Calculated properties

In substituting for Ga (site 4 of 4) in Ga4Al2PAs5 (P3m1) (1 in 12) was studied in HSE06@PBE, where its theoretical largest gap near E_F equals 1.440 eV and its theoretical occupied-unoccupied gap equals 1.440 eV. Within r2SCAN meta-GGA, Al2PAs (R3m) is found to have a theoretical largest gap near E_F of 1.651 eV and a theoretical occupied-unoccupied gap of 1.651 eV. A neutral Ge vacancy in Si5C4Ge (I-4) (40-atom cell) was studied in HSE06@PBE, where its theoretical largest gap near E_F equals 1.063 eV and its theoretical occupied-unoccupied gap equals 1.063 eV. Within rev-vdW-DF2, WSeTe (Cm) is found to have a theoretical largest gap near E_F of 0.756 eV and a theoretical occupied-unoccupied gap of 0.756 eV. Within r2SCAN meta-GGA, C substituting for Si (site 3 of 3) in open-framework Si (Si24) (Cmcm) (1 in 36) (remark: doubtful) is found to have a theoretical largest gap near E_F of 0.412 eV. As measured, undoped Si (Cmcm) has a band gap of 1.29 eV (powder, optical absorption edge). The point defect Ni_Al in CuPt-ordered GaAlAs2 (R3m) (1 in 7) was studied in HSE06 hybrid DFT, where its theoretical largest gap near E_F equals 0.688 eV, its theoretical occupied-unoccupied gap equals 0.497 eV and its largest atomic spin magnetic moment equals 1.365 Bohr magnetons. The point defect Li_Na^0 in NaLiTa2O6 (R3) (40-atom cell) was studied in HSE06@PBE, where its theoretical largest gap near E_F equals 5.215 eV and its theoretical occupied-unoccupied gap equals 5.215 eV. The point defect V_O^0 in magnesia (54-atom cell) was studied in r2SCAN meta-GGA, where its theoretical largest gap near E_F equals 3.225 eV and its theoretical occupied-unoccupied gap equals 3.225 eV. Experimentally, undoped MgO (magnesia, Fm-3m) has a band gap of 7.8 eV. Within DFT (PBE), the point defect O_i^0 in Sc3In2N5 (C2/m) (30-atom cell) is found to have a theoretical largest gap near E_F of 1.219 eV and a theoretical occupied-unoccupied gap of 1.219 eV. The point defect Ga_Al^0 in Ga3AlO6 (R3) (40-atom cell) was studied in r2SCAN+D3(BJ), where its theoretical largest gap near E_F equals 3.606 eV and its theoretical occupied-unoccupied gap equals 3.606 eV. Experiment gives Al0.5Ga1.5O3 (alloy, monoclinic beta, C2/m) a band gap of 5.15 eV (film, XPS energy loss onset). The point defect Zn_Na in rhombohedral sodium niobium oxide (R3c) (12.5% Zn) was studied in DFT (PBE), where its theoretical largest gap near E_F equals 2.387 eV and its theoretical occupied-unoccupied gap equals 0.000 eV. Measurements on undoped NaNbO3 (Pbcm) find a band gap of 3.48 eV. greenockite (cadmium sulphide) was studied in DFT (PBEsol), where its theoretical largest gap near E_F equals 1.143 eV and its theoretical occupied-unoccupied gap equals 1.143 eV. Experimentally, it has a band gap of 2.5 eV (298 K). The point defect Sn_In in In2GaAlO6 (P-6m2) (1 in 6) was studied in r2SCAN meta-GGA, where its theoretical largest gap near E_F equals 1.923 eV and its theoretical occupied-unoccupied gap equals 0.000 eV. A vanadium-for-Ge substitution in Zn2HfGeO6 (R3) (1 in 4) was studied in PBEsol+U, where its theoretical largest gap near E_F equals 1.513 eV and its theoretical occupied-unoccupied gap equals 0.000 eV. Within DFT (PBEsol), the point defect V_P^0 (next to 4 In) in In2AlP3 (P3m1) (24-atom cell) (remark: doubtful: the moment doesn't fit the electron count, so bands are partly filled on this k-mesh) is found to have a theoretical largest gap near E_F of 0.280 eV and a theoretical occupied-unoccupied gap of 0.000 eV. The point defect V_S^0 in rock-salt magnesium sulphide (Fm-3m) (54-atom cell) was studied in DFT (PBE), where its theoretical largest gap near E_F equals 1.243 eV and its theoretical occupied-unoccupied gap equals 1.243 eV. Mn5O8 (C2/m) was studied in r2SCAN+rVV10, where its theoretical largest gap near E_F equals 0.215 eV and its theoretical occupied-unoccupied gap equals 0.215 eV. Within r2SCAN+D3(BJ), the point defect Ge_Ga in hexagonal gallium(III) phosphide (1 in 18) is found to have a theoretical largest gap near E_F of 1.147 eV and a theoretical occupied-unoccupied gap of 0.000 eV. In experiments on GaP (P63mc), the band gap is 2.19 eV (nanostructure, film, 10 K, photoluminescence excitation). aluminum oxide (R-3) was studied in revPBE, where its theoretical largest gap near E_F equals 6.290 eV and its theoretical occupied-unoccupied gap equals 6.290 eV. When Al2O3 (α (sapphire), R-3c) is measured, the band gap is 8.8 eV. Y4Sc8In4CN15 (Fmm2) was studied in DFT (PBE), where its theoretical largest gap near E_F equals 0.357 eV and its theoretical occupied-unoccupied gap equals 0.000 eV. Within DFT (PBE), the point defect V_O^0 (site 1 of 2) in LuSi2TaO8 (I-4) (24-atom cell) is found to have a theoretical largest gap near E_F of 1.743 eV and a theoretical occupied-unoccupied gap of 1.743 eV. The point defect V_Pt^0 in NiPtF6 (R-3) (32-atom cell) was studied in DFT-LDA, where its theoretical largest gap near E_F equals 0.229 eV and its theoretical occupied-unoccupied gap equals 0.000 eV. Within PBE+D3(BJ), the point defect V_Al^0 (next to 1 As, 1 P and 2 Sb) in Al3PAsSb (Cm) (54-atom cell) is found to have a theoretical largest gap near E_F of 0.327 eV and a theoretical occupied-unoccupied gap of 0.000 eV. The point defect Sn_In (next to 1 As and 3 P) in In2AlPAs2 (P3m1) (1 in 8) was studied in PBEsol0, where its theoretical largest gap near E_F equals 0.613 eV and its theoretical occupied-unoccupied gap equals 0.000 eV.